Computed values

When Ga8Sb3As5 in I-4m2 is calculated with PET-MAD-S 1.6+D3(BJ) (machine-learned potential), the atomic volume is 24.6 Å^3/atom.

We ran HISS on InTeS in Cmcm and found that its atomic volume is 26.0 Å^3/atom.

We ran WC on AlAu2Cu9 in P-3m1 and found that its atomic volume is 12.7 Å^3/atom.

When RbHgGaF6 in P312 is calculated with DFT-r2SCAN, the atomic volume is 18.2 Å^3/atom.

We ran PET-OMat-S (machine-learned potential) on Y2PtGa in Amm2 and found that its atomic volume is 23.0 Å^3/atom.

We ran DFT-r2SCAN on LiSnAs in R-3m (-1% biaxial strain in the (10-10) plane) and found that its atomic volume is 22.0 Å^3/atom.

When Cd3ZnS3Te in P3m1 is calculated with DFT-PBEsol, the atomic volume is 25.4 Å^3/atom.

When MgTiZn in P4/nmm is calculated with SOGGA11, the atomic volume is 18.9 Å^3/atom.

We ran r2SCAN+rVV10 on PbZn4SSe4 in I-4m2 and found that its atomic volume is 24.4 Å^3/atom.

We ran PET-OMat-S (machine-learned potential) on HfVSi2O7 in C2 (3 GPa) and found that its atomic volume is 11.8 Å^3/atom.

We ran r2SCAN+D3(BJ) on Ti4SnGeAs2Te4 in I-42m and found that its atomic volume is 20.1 Å^3/atom.

We ran r2SCANh on In2SnTeO8 in Cmmm (6 GPa) and found that its atomic volume is 11.9 Å^3/atom.

When La2LiCuSi2 in P-6m2 is calculated with DFT-PBEsol, the atomic volume is 21.4 Å^3/atom.

We ran PET-OMat-S (machine-learned potential) on NbIrAgAl in F-43m and found that its atomic volume is 16.2 Å^3/atom.

We ran DFT-HSE06 on NaFeO3 in R-3c (remark: not the ground state) and found that its atomic volume is 9.5 Å^3/atom.

In experiments on La3Ni2O6 (I4/mmm), the volume is 13.83 Å³/atom (298 K, diffraction). We ran DFT-PBEsol on La3Ni2O6 (La326) in I4/mmm and found that its atomic volume is 13.4 Å^3/atom.

We ran PET-OMAD-S (machine-learned potential) on Hf2Ti2O in P4/mmm (uniaxial [110] strain of -1%) and found that its atomic volume is 15.6 Å^3/atom.

We ran DFT-r2SCAN on YC3O6H3 in R3m and found that its atomic volume is 9.4 Å^3/atom.

When HfIrPtNi in Pmmm is calculated with DFT-r2SCAN, the atomic volume is 14.8 Å^3/atom.

When IrSi2 in Fm-3m is calculated with DFT (LDA), the atomic volume is 15.0 Å^3/atom.

When antiperovskite Ni3ZnC (+0.8% isotropic strain within the (001) plane) is calculated with optB88-vdW, the atomic volume is 10.9 Å^3/atom.

When Hf4Nb4ZnIn in Cmmm is calculated with DFT-HSE06, the atomic volume is 19.7 Å^3/atom.

We ran MS2 on MgIn2Te4 in P-42m and found that its atomic volume is 35.2 Å^3/atom.

We ran DFT (LDA) on HPbSeBr in C2/m and found that its atomic volume is 23.4 Å^3/atom.